MgCd3Ir4Rh4Al4 [P-43m] / PET-OMat-S (machine-learned potential) / volume 15.1 Å³/atom
InSbO2 [R-3m] / DFT (PBEsol) / volume 15.9 Å³/atom
HfZrPt2AlBi [I-4] / PET-MAD-S 1.6 (machine-learned potential) / volume 21.3 Å³/atom
BaSc2As2 [I4/mmm] / PET-OMat-S (machine-learned potential) / volume 27.3 Å³/atom
IrInO4 [I41md] / r2SCAN meta-GGA / volume 11.8 Å³/atom
Ta5Rh [Cmmm] / r2SCAN meta-GGA / volume 17.2 Å³/atom
LaYAgAl [P4mm] / r2SCAN meta-GGA / volume 25.6 Å³/atom
NaBaSrO6I [F-43m] / HSEsol / volume 13.5 Å³/atom
HfMn2P2 [I4/mmm] / r2SCAN meta-GGA / volume 12.9 Å³/atom
Zr2TiV6Mn3 [Immm] / r2SCAN meta-GGA / volume 14.2 Å³/atom
Zr5Te4 [I4/m] / r2SCAN meta-GGA / volume 25.4 Å³/atom; vs expt.: volume 24.74 Å³/atom (293 K, diffraction)
TiCl2 (titanium(II) chloride) [Cm] / r2SCAN+D3(BJ) / volume 18.9 Å³/atom
Zr6B3N2 [C2/m] / PET-OMat-S (machine-learned potential) / volume 14.8 Å³/atom
Ba5SnS6 [C2/m] / r2SCAN meta-GGA / volume 31.7 Å³/atom
Mg3Zn2SSe4 [C2] / r2SCAN meta-GGA / volume 24.0 Å³/atom
Zr2ZnAl [I4/mmm] / r2SCAN meta-GGA / volume 18.8 Å³/atom
Mg3In [P63/mmc] / AM05 / volume 22.1 Å³/atom
BaZrO3 (BZO) [R-3c] / rigid-ion Morse (force field) (remark: doubtful) / volume 14.8 Å³/atom; vs expt.: BaZrO3 (Pm-3m): volume 14.73 Å³/atom (diffraction)
Ga2AlInTeSeS2 [Cm] / rev-vdW-DF2 / volume 26.0 Å³/atom
Ba2UMnS4O2 [I4/mmm] / SOGGA / volume 21.0 Å³/atom
Sc2Au3Ag [P4mm] / DFT (PBEsol) / volume 17.9 Å³/atom
Ag2Au7Cu [Pm] / HSE06 hybrid DFT / volume 17.1 Å³/atom
Ag2ZnGeSe3Te [Amm2] / r2SCAN meta-GGA / volume 26.4 Å³/atom
BaIn2O4 [P21/m] / HSE06 hybrid DFT / volume 15.7 Å³/atom; vs expt.: BaIn2O4 (P21/c): volume 14.68 Å³/atom (diffraction)
Sn4TeS7 [P3m1] / DFT-LDA (remark: doubtful: it relaxed to a cell whose proportions differ from the given one's by over 8%) / volume 22.8 Å³/atom
In2Al2PSb3 [Cmm2] / HSE12 / volume 29.3 Å³/atom
Ti2Cr2CuTe8 [Imm2] / HSE06 hybrid DFT / volume 26.7 Å³/atom
MgCd2S3 [P-3m1] / r2SCAN meta-GGA / volume 19.4 Å³/atom
IrAl6Si2 [P-62m] / PET-OMat-S (machine-learned potential) / volume 16.2 Å³/atom
Co3Ge2 [R-3m] / MACE-MPA-0 (machine-learned potential) / volume 13.0 Å³/atom
MoSi3C4 [Cm] / r2SCAN meta-GGA / volume 11.0 Å³/atom
Zr2TaSi2 [P4/mbm] / PET-OMAD-S (machine-learned potential) / volume 17.2 Å³/atom